Computed values

* Cr2O3 (R-3c): r2SCAN+D4 elastic constant C33 363 GPa, elastic constant C44 159 GPa, elastic constant C66 108 GPa; vs expt.: C33 = 362 GPa (single crystal), C44 = 159 GPa (eskolaite, 298 K)
* NaLiHSiB3O8 (P21/c): DFT-LDA elastic constant C33 136 GPa, elastic constant C44 40.6 GPa, elastic constant C66 34.2 GPa
* Lu (P63/mmc): revPBE elastic constant C33 87.7 GPa, elastic constant C44 28.0 GPa, elastic constant C66 29.2 GPa; vs expt.: C33 = 80.86 GPa (hcp, single crystal, 300 K, adiabatic), C44 = 26.8 GPa (single crystal), C66 = 28.5 GPa (hcp, single crystal, 147.4 K)
* LiH (Fm-3m): HSE06+D3 elastic constant C33 115 GPa, elastic constant C44 57.4 GPa, elastic constant C66 57.4 GPa; vs expt.: C44 = 42.4 GPa (single crystal, ultrasonic sound velocity)
* niobium mononitride (Fm-3m): revPBE+D3 elastic constant C33 771 GPa, elastic constant C44 75.1 GPa, elastic constant C66 75.1 GPa; vs expt.: C44 = 117 GPa (295 K, neutron scattering)
* γ-tin(IV) nitride: SCAN elastic constant C33 280 GPa, elastic constant C44 140 GPa, elastic constant C66 140 GPa
* half-Heusler ZrCoSb (F-43m): HSE06+D3 elastic constant C33 344 GPa, elastic constant C44 86.1 GPa, elastic constant C66 86.1 GPa
* aluminium: revPBE elastic constant C33 110 GPa, elastic constant C44 32.5 GPa, elastic constant C66 32.5 GPa; vs expt.: C44 = 28.2 GPa (300 K)
* rock salt zirconium mononitride: vdW-DF2 elastic constant C33 446 GPa, elastic constant C44 105 GPa, elastic constant C66 105 GPa; vs expt.: C44 = 138 GPa (rock salt)
* rock salt ytterbium(II) sulfide (Fm-3m): HSE06 hybrid DFT elastic constant C33 140 GPa, elastic constant C44 36.0 GPa, elastic constant C66 36.0 GPa
* CoP3 (Im-3): r2SCAN+D3 elastic constant C33 356 GPa, elastic constant C44 128 GPa, elastic constant C66 128 GPa
* eitelite Na$_{2}$Mg(CO$_{3}$)$_{2}$: PBE+D3 elastic constant C33 99.7 GPa, elastic constant C44 22.7 GPa, elastic constant C66 64.4 GPa
* Co3O4 (Fd-3m): RPBE elastic constant C33 276 GPa, elastic constant C44 92.2 GPa, elastic constant C66 92.2 GPa
* andradite (Ca$_{3}$Fe$_{2}$Si$_{3}$O$_{12}$): PBE0 elastic constant C33 282 GPa, elastic constant C44 82.5 GPa, elastic constant C66 82.5 GPa; vs expt.: C44 = 85 GPa (andradite, garnet, single crystal, 298 K, 96 mol% andradite)
* CeRhAs (Pnma): DFT (PBE) elastic constant C33 199 GPa, elastic constant C44 29.5 GPa, elastic constant C66 36.5 GPa
* Ba$_{4}$Ru$_{3}$O$_{10}$ (Cmce): optB86b-vdW elastic constant C33 165 GPa, elastic constant C44 49.1 GPa, elastic constant C66 43.3 GPa
* titanite-type CaSi$_{2}$O$_{5}$: revPBE elastic constant C33 325 GPa, elastic constant C44 36.7 GPa, elastic constant C66 86.7 GPa
* magnesite (magnesium carbonate) (R-3c): revPBE elastic constant C33 131 GPa, elastic constant C44 43.4 GPa, elastic constant C66 76.1 GPa; vs expt.: C33 = 157 GPa (Brillouin scattering), C44 = 54.8 GPa (magnesite, 298 K), C66 = 93 GPa (Brillouin scattering)
* Ca4LaO(BO3)3 (Cm): optB86b-vdW elastic constant C33 155 GPa, elastic constant C44 30.7 GPa, elastic constant C66 46.3 GPa
* cubic Laves phase LaAl2 (Fd-3m): r2SCAN0 elastic constant C33 156 GPa, elastic constant C44 42.1 GPa, elastic constant C66 42.1 GPa
* rock salt titanium monocarbide (Fm-3m): RPBE elastic constant C33 482 GPa, elastic constant C44 166 GPa, elastic constant C66 166 GPa; vs expt.: C44 = 175 GPa
* rhombohedral Sb (R-3m): HSEsol elastic constant C33 49.5 GPa, elastic constant C44 44.6 GPa, elastic constant C66 42.6 GPa; vs expt.: C33 = 42.7 GPa (trigonal, single crystal, 298 K, adiabatic), C44 = 39.6 GPa (trigonal, single crystal, 298 K), C66 = 34.2 GPa (single crystal, 298 K)
* PbF2 (Fm-3m): rVV10 elastic constant C33 107 GPa, elastic constant C44 21.0 GPa, elastic constant C66 21.0 GPa; vs expt.: C44 = 24.52 GPa (cubic, single crystal)
* CABB double perovskite: LAK elastic constant C33 42.1 GPa, elastic constant C44 6.7 GPa, elastic constant C66 6.7 GPa; vs expt.: C44 = 10.1 GPa (single crystal, 293 K, Brillouin light scattering)
* hexagonal lutetium manganite (P6$_{3}$cm): r2SCAN+U elastic constant C33 357 GPa, elastic constant C44 105 GPa, elastic constant C66 57.3 GPa
* LiIn (Fd-3m): r2SCANh elastic constant C33 54.2 GPa, elastic constant C44 42.0 GPa, elastic constant C66 42.0 GPa; vs expt.: C44 = 26.66 GPa (single crystal, 293 K, ultrasonic)
* B2 TmCd: revPBE elastic constant C33 74.4 GPa, elastic constant C44 43.3 GPa, elastic constant C66 43.3 GPa
* hexagonal cadmium(II) sulfide: BLYP elastic constant C33 79.7 GPa, elastic constant C44 15.3 GPa, elastic constant C66 17.1 GPa; vs expt.: C33 = 93.8 GPa (hexagonal, class 6mm), C44 = 15 GPa (hexagonal, class 6mm), C66 = 16.3 GPa (300 K)
* potassium niobium oxide (Pm-3m): MS2 elastic constant C33 421 GPa, elastic constant C44 98.4 GPa, elastic constant C66 98.4 GPa; vs expt.: C44 = 90 GPa (cubic, high-temperature cubic phase)
* scheelite calcium tungsten oxide: r2SCAN meta-GGA elastic constant C33 135 GPa, elastic constant C44 34.0 GPa, elastic constant C66 42.2 GPa; vs expt.: C33 = 132.4 GPa (1.5 K, ultrasound velocities), C44 = 33.7 GPa (scheelite, single crystal, 298 K), C66 = 44.9 GPa (single crystal, 293 K)
* AlB2-type vanadium diboride (P6/mmm): DFT (PBEsol) elastic constant C33 515 GPa, elastic constant C44 243 GPa, elastic constant C66 293 GPa
* gadolinium calcium oxoborate (Cm): optB88-vdW elastic constant C33 162 GPa, elastic constant C44 27.6 GPa, elastic constant C66 51.1 GPa